DFT results

| Formula | Space group | Case | experiment | Method | Remark | Computed band gap [eV] |
|---|---|---|---|---|---|---|
| hexagonal CuLa3Se7Sn | P6_3, #173 | - | - | HSE06 | - | 2.3 |
| trigonal BaMg2N2 | P-3m1, #164 | - | - | WC | - | 1.0 |
| tetragonal ordered BeS0.5Se0.5 | I-42d, #122 | at 12 GPa | - | HISS | - | 3.9 |
| PdMn8 | I4/mmm | on the lattice of PdNi8 | - | optB88-vdW | - | 0.0 |
| TiN2O6F2 | P-3 | - | - | PBEsol+DMFT | - | 4.2 |
| rhombohedral CdS7Zn6 | R3m, #160 | - | - | DD-RSH-CAM | - | 3.3 |
| triclinic GaO5SSbZn2 | P1, #1 | - | - | PBE0 | - | 2.5 |
| orthorhombic BInSb2 | Pmm2, #25 | - | - | HSE06 | - | 0.0 |
| trigonal BaO9Sn2Sr2Ti | P3m1, #156 | - | - | DD-RSH-CAM | - | 6.0 |
| rhombohedral Ba3O9Y4 | R-3, #148 | on the lattice of Ba3In4O9 | unstrained Ba3O9Y4 (R3): band gap 5.59 eV (powder, diffuse reflectance) | evGW0@r²SCAN | - | 5.4 |
| ZrAgGa | Amm2 | - | - | HSE03 | - | 0.0 |
| hexagonal BaO3Pd | P6_3mc, #186 | - | - | PBEsol+DMFT | - | 2.7 |
| cubic Ga4Nb3Ni4Ta | P-43m, #215 | - | - | PBEsol | doubtful: the gap is so narrow that the bands may be crossed or inverted | 0.1 |
| cubic BH4Rb | F-43m, #216 | on the lattice of CsBH4 | - | DSH | - | 9.7 |
| tetragonal AlLiSe2 | I4/mcm, #140 | - | AlLiSe2 (Pna21): band gap 3.6 eV (powder, optical band gap) | evGW@r²SCAN | - | 4.0 |
| orthorhombic CoN2Ti4Zn | Amm2, #38 | -1.2% biaxial strain in the (010) plane | - | HISS | - | 0.0 |